| Formula | Symmetry | Case | experiment | Method | Remark | Result |
|---|---|---|---|---|---|---|
| KAu3In4 | P4/mmm, #123 | neutral vacancy on the gold sublattice, Au-rich regime | - | r²SCAN | - | E_form 0.95 eV |
| Sr4CdO5 | I4/m, #87 | - | - | G0W0 from r2SCAN | - | offset of the lowest direct bandgap above the fundamental bandgap in one-shot GW before excitonic corrections 0.23 eV |
| Mg5Pt3 | P63/mcm | - | - | r²SCAN | - | formation energy from the elements -0.73 eV per atom |
| La2B4O9 | P-1, #2 | - | - | HSE06 | - | calculated smallest direct gap 6.92 eV; calculated band gap with SOC 6.91 eV; crystallographic density D_x 5.00 g/cm3; decomposition energy (negative if stable) 5 meV per atom |
| Sm2Cd3Sn3 | Pmmm | (112) surface | - | r²SCAN | on (112), with the saddle 0.13 eV below the gas | E_a(H2O(g) dissociative adsorption, r2SCAN) 0.00 eV |
| (111)-oriented Pd5InP surface | P4/mmm, #123 | - | - | r²SCAN | - | electron work function 4.75 eV |
| NiIr8 | I4/mmm, #139 | - | - | r²SCAN | - | rigidity modulus 205 GPa; E 516 GPa |
| KAu2Bi4 | P42/mnm | (100) surface, slab: large | - | RPBE | relaxed again to a volume 9% larger than its try's | RPBE adsorption energy of OH -0.04 eV; RPBE adsorption energy of OOH 3.18 eV; ΔE_OH* − ΔE_OOH* calculated with RPBE -3.218 eV |
| LiCuAl2Te4 | I-4, #82 | - | - | optB86b-vdW | - | elongation of the equilibrium morphology 1.205; flatness of the equilibrium crystal habit 1; proportion of the equilibrium particle surface occupied by the dominant facet type 45 %; weighted surface energy γ̄ (Wulff shape) 0.50 J/m^2; formation energy E_f of 5 nm NPs -0.385 eV per atom; particle sphericity from the Wulff construction 0.92 |
| rock-salt PbSe | Fm-3m, #225 | - | formation enthalpy -0.5198 eV/atom (single crystal, from cell data at 490-600 K, recalculated to 298.15 K, electrochemical cell) | r²SCAN | - | formation energy from the elements -0.68 eV per atom |
| Ti3B3N | Cmcm, #63 | - | - | r2SCAN+rVV10 | - | formation energy from the elements -1.33 eV per atom |
| In3Ga5O12 | Cm, #8 | - | - | HSE06 | - | calculated smallest direct gap 3.58 eV; calculated band gap with SOC 3.55 eV |
| MgAl2SiN4 | I-42m | - | - | a calculation of effective masses (r2SCAN on HSE06's structure, without spin-orbit coupling) | - | splitting between the top two valence bands at the VBM 0.35 eV |
| Tm4AsS3 | Cmmm | - | - | r2SCAN+rVV10 | - | crystallographic density D_x 8.57 g/cm3; decomposition energy (negative if stable) 1 meV per atom; N(E_F) 0.37 per eV per atom |
| V6MnGa | P4/mmm, #123 | - | - | r²SCAN | - | crystallographic density D_x 6.78 g/cm3; decomposition energy (negative if stable) 90 meV per atom; crystal binding energy relative to isolated atoms 4.37 eV per atom; N(E_F) 0.95 per eV per atom |
| V2Fe3Ge | P6_3/mmc, #194 | - | - | r²SCAN | - | magnetic moment 0.00 Bohr magnetons per atom |
| VSi17N24 | Pm | - | - | r²SCAN | the magnetic order is undecided | magnetic moment 0.02 Bohr magnetons per atom |
| ScCoSi | Pnma, #62 | - | - | r²SCAN | - | spin polarization of the current (negative for minority spin) 0.00 %; lowest intraband plasma frequency over all polarization directions 1.14 eV; largest principal plasma frequency 1.52 eV; ρλ 53.4 10⁻¹⁶ Ω m²; best-axis ρλ product 41.7 10⁻¹⁶ Ω m²; resistivity scaling figure of merit ρ_0 × λ (worst axis) 71.6 10⁻¹⁶ Ω m² |
| MoI2 | Cmce, #64 | - | - | HSE06 | - | calculated smallest direct gap 2.54 eV |
| Mg3AgAu6 | P21/m | - | - | r²SCAN | - | crystallographic density D_x 13.04 g/cm3; decomposition energy (negative if stable) 9 meV per atom; crystal binding energy relative to isolated atoms 3.26 eV per atom; N(E_F) 0.26 per eV per atom |
| Ba16PrAg8Sc7O32 | I4/mmm | (310) surface | - | r²SCAN | - | surface energy 0.90 J/m^2 |
| Bi3AsTe6 | R3m, #160 | nitrogen interstitial | - | the study of a defect (r2SCAN+rVV10, against HSE06's band edges) | - | mid-gap defect formation energy in the most favourable chemical-potential limit 2.88 eV; formation energy of the interstitial with the Fermi level at midgap, referenced to the pure element 1.85 eV |
| SrB4O7 | Pmn2_1, #31 | - | - | an estimate of Ce³⁺'s light (PBEsol ΔSCF and a learned potential's force constants, scaled to measurement) | - | predicted energy of the 5d–4f luminescence of Ce³⁺ 4.13 eV |
| Ca2Fe2O7 | Fd-3m, #227 | - | - | r²SCAN | - | bulk modulus K 164 GPa |
| Ag2InBS4 | I-4, #82 | neutral vacancy on the silver sublattice | - | r2SCAN+rVV10 with the RPA's correction | - | V_Ag formation energy (RPA-corrected) 0.97 eV |
| (10-11)-oriented Fe6AlGe surface | R-3m, #166 | - | - | r²SCAN | - | surface energy 1.99 J/m^2 |
| Cu2HgGeTeS3 | Cm, #8 | - | - | HSE06+D3 | - | mean atomic volume 21.1 Å3/atom |
| GaF3 | R-3c | no spin | GaF3 (R-3c): volume 11.77 Å³/atom (293 K, diffraction) | r²SCAN | - | mean atomic volume 11.5 Å3/atom |
| Ba2Pd5Ge4 | Cmce | (021) surface | - | r²SCAN | - | surface energy 0.86 J/m^2 |
| (10-13)-oriented Ta2Cr3Si surface | P6_3/mmc, #194 | spin polarization neglected | - | r²SCAN | - | surface energy 3.39 J/m^2 |
| MgAgSb | I-4c2, #120 | - | - | r²SCAN | - | crystallographic density D_x 6.27 g/cm3; decomposition energy (negative if stable) 23 meV per atom; crystal binding energy relative to isolated atoms 2.64 eV per atom |
| RbCu2TaSe4 | Ama2, #40 | - | - | r²SCAN | - | static dielectric constant for point-charge screening 8.2 |